Computed values

## orthorhombic Li₄GaGe [Amm2, orthorhombic]
r²SCAN results
formation energy per atom: -0.36 eV/atom

## triclinic SrWN₃ [P1, triclinic]
r2SCAN+rVV10 results
volume per atom: 14.2 Å³/atom

## cubic Cu₂₃Sn₆ [Fm3̄m, cubic]
r²SCAN results
formation energy per atom: 0.06 eV/atom

## Ge4Se9 [Pca21]
HSE results
theoretical smallest valence-to-conduction band separation at the same k-point: 2.28 eV

## YCu2ScTe4 [I-4]
HSE results
theoretical energy band gap: 1.92 eV

## rhombohedral Ga₆Ge₅ [R3̄c, rhombohedral]
r²SCAN results
volume per atom: 20.2 Å³/atom

## Sc4TaN5 [C2/m]
r2SCAN+rVV10 results
formation energy per atom: -2.12 eV/atom

## rhombohedral UCo₅ [R3̄m, rhombohedral], without spin polarization
r²SCAN results
density: 12.11 g/cm3
crystal binding energy relative to isolated atoms: 4.61 eV/atom
D(EF): 1.57 per eV per atom

## orthorhombic La₃Sb₂S [Fddd, orthorhombic]
rev-vdW-DF2 results
surface energy of the most stable facet and termination: 0.65 J m-2

## HoTeI [Pmmn]
r2SCAN+D4 results
barrier height for layer gliding: 3.78 meV/Å²
sliding barrier ΔE_slide (larger value if there are two inequivalent gaps): 3.78 meV/Å²

## orthorhombic Ir₂Ga [Pnma, orthorhombic]
r²SCAN results
bulk elastic modulus: 278 GPa

## V4Ge2C [Pmma]
r²SCAN results
theoretical energy band gap: 0.00 eV

## tetragonal Ca₅Sn₃O [I4/mcm, tetragonal]
r²SCAN results
shear modulus: 24 GPa
Young's modulus of elasticity: 59 GPa

## CuAu-I ordered In₀.₅Ga₀.₅As [P4̄m2, tetragonal]
r2SCAN with spin-orbit coupling results
linear-in-k spin-splitting parameter of the conduction band edge from r²SCAN: 0.09 eV Å
Rashba contribution to the spin texture at the conduction band edge (r2SCAN): 0.00 %
uniaxial spin fraction at the CB edge (r2SCAN): 50 %
overall proportion of CBM spin polarization along one axis from r2SCAN: 50 %
r2SCAN VBM valley splitting: 0.000 meV

## monoclinic Y₂MoO₆, Ge-for-Y substitution (Ge_Y)
the study of a defect in HSE06 (with r2SCAN's lattice and size correction) results
HSE06 donor ionization energy: 0.75 eV
deepest defect energy level above the VBM or below the CBM, whichever is closer (DFT-HSE06): 0.75 eV

## DyNbO4 [I41/a], interstitial C
the study of a defect (r2SCAN, against HSE06's band edges) results
defect formation energy (DFE) with EF at the center of the band gap, under defect-favoring growth conditions: 4.05 eV
interstitial E_f at EF = Eg/2 (elemental chemical potential): 4.05 eV

## orthorhombic CaTi₂O₅ [Pmmn, orthorhombic]
the study of doping limits (r2SCAN, against HSE06's band edges) results
n-type doping limit below the CBM: -0.41 eV
Fermi-level limit for hole doping, measured upward from the top of the valence band: 1.67 eV

## tetragonal Zn₂SnGeAs₄ (102) surface [I4̄, tetragonal]
r2SCAN+rVV10 results
surface energy per unit area: 0.85 J m-2

## monoclinic PtC₈S₄F₁₂ [P2₁/c, monoclinic]
r2SCAN+rVV10 results
formation energy per atom: -1.11 eV/atom

## BaCaTe4 [I422]
r2SCAN+rVV10 results
magnetization M: 0.00 μB/atom

## trigonal ordered MoTe₁.₅Se₀.₅ [P3m1, trigonal]
DD-RSH-CAM with spin-orbit coupling results
theoretical DD-RSH-CAM Eg(min. direct) − Eg(fundamental): 0.00 eV

## tetragonal LiMg₂₄Ni₇O₃₂ [P4/mmm, tetragonal]
r2SCAN+U results
formation energy per atom: -2.62 eV/atom

## rhombohedral Li₂SrZn [R3m, rhombohedral]
rev-vdW-DF2 results
volume per atom: 25.8 Å³/atom

## orthorhombic CuS₂ [Pnnm, orthorhombic]
r²SCAN results
volume per atom: 16.4 Å³/atom
measured: CuS2 (P21): volume 15.50 Å³/atom (293 K, diffraction)

## orthorhombic SrCu₂SiSe₄ [I222, orthorhombic]
r2SCANh results
formation energy per atom: -0.90 eV/atom

## monoclinic ordered Ba₀.₅Ca₀.₅Sb₂ (010) surface [Pm, monoclinic]
r2SCAN+rVV10 results
surface energy per unit area: 0.65 J m-2

## orthorhombic CuMnTiS₄ [Imma, orthorhombic]
r²SCAN results
magnetization M: 0.57 μB/atom

## ZrP2O6F2 [P-3m1]
r²SCAN results
volume per atom: 14.3 Å³/atom

## cubic perovskite KUO₃
HSE results
theoretical energy band gap: 3.76 eV

## monoclinic Bi₁₂Sc₁₁InO₄₈ [C2, monoclinic]
r2SCANh results
volume per atom: 12.5 Å³/atom

## tetragonal Rb₂HgSnTe₄ [I4̄2m, tetragonal]
an optimally tuned hybrid with spin-orbit coupling results
theoretical energy band gap: 1.31 eV

## BiTeSe [C2/m]
r²SCAN results
magnetization M: 0.00 μB/atom